Computed values

optB88-vdW run on Mo (molybdenum) (space group Im-3m) finished: elastic tensor component C44 = 96.33 GPa, Poisson's ratio (Hill) = 0.311, longitudinal wave velocity of the polycrystalline aggregate = 6.413 km/s, polycrystalline transverse sound velocity = 3.361 km/s, Debye temperature ΘD from the average sound velocity = 446.4 K; vs expt.: C44 = 109 GPa (body-centered cubic, quoted earlier experiment), Poisson's ratio = 0.32 (bcc, 298 K), longitudinal speed of sound = 6.451 km/s (298 K, quasi-isotropic), transverse speed of sound = 3.35 km/s (polycrystal, 295 K), Debye temperature = 380 K (approximate value)
vdW-DF2 run on HfZrTiN3 (space group P3m1), biaxially strained by -1.5% in the (0001) plane (remark: doubtful: the k-mesh, or the interpolation on it, may be too coarse) finished: density of states within about 0.2 eV of the Fermi energy = 0.341 states/eV per atom
DFT (LDA) run on graphite (carbon) (space group P63/mmc), biaxially strained by +2% in the (0001) plane finished: total energy per atom referenced to zero strain = 25.07 meV/atom, half-trace of the in-plane stress tensor (compression negative) = 23.79 GPa
DFT (PBEsol) run on IrWO5 (space group Amm2) (remark: without LO-TO splitting) finished: highest Γ-point phonon frequency = 952 1/cm